When a (010) slab of Sb2STe2 [C2/m, No. 12] (film 8.3 angstroms in thickness) is calculated with revPBE+D3(BJ), the electron affinity χ is 3.91 eV. When the (11-20) surface of Al2NP [R3m] (8.6 Å film) is calculated with PBEsol, the mean nearest-neighbour distance is 1.983 Å, the film thickness (nucleus to nucleus) is 7.988 Å and the minimum interatomic distance is 1.814 Å. When undoped Cu3AsS4 (Pmn21) is measured, the band gap is 1.24 eV. We ran HSE06 on the point defect Se_S (site 2 of 3) in enargite Cu3AsS4 (1 of 16 replaced) and found that its calculated largest E_g near the Fermi energy is 1.181 eV and its calculated E_LUMO − E_HOMO is 0.641 eV. We ran vdW-DF on ScInO3 [R3c, No. 161] and found that its m_e* is 0.42 m_0.